According to r2SCAN+SOC, IrSnSe (P21/c) has a formation energy from the elements of -0.44 eV/atom. At the HSEsol level, CrP (P63/mmc) shows a calculated E_gap of 0.00 eV. According to PET-MAD-S 1.6 (machine-learned potential), SrPdAu4 (P-6m2) has an elastic constant C44 of 35.48 GPa, a ν_H of 0.355, a longitudinal sound velocity v_l (polycrystalline) of 3.325 km s⁻¹, a polycrystalline transverse sound velocity of 1.575 km s⁻¹ and an elastic-constant Debye temperature T_D of 191.5 K. According to DFT-PBEsol, Ta2WFe (P4/mmm) has a net magnetization of 0.17 Bohr magnetons per atom. At the rev-vdW-DF2 level, CrO2 (R3m) shows an average volume per atom of 9.6 Å^3/atom. Experiment gives CrO2 (P42/mnm) a volume of 9.50 Å³/atom (diffraction). According to hybrid DFT (HSE06), cubic CaTiO3 (Pm-3m) has a mass per unit volume of 3.970 g cm⁻³, a mean NN distance of 2.082 Å, a cell length a of 3.845 Å and a mean bond length at the Ca site for 12-fold coordination of 2.719 Å. In the lab, it shows a = 3.81 Å (perovskite (E2_1), indexed as cubic perovskite type). In the lab, CaTiO3 (perovskite, Pnma) shows a density of 3.98 g/cm³. According to vdW-DF2, Sr2Y2O4IBr (P4mm) (1/1 superlattice) has a m_e* of 0.50 m_e. At the GAM level, Nb2Te2S (C2/m) shows a calculated E_gap of 0.00 eV.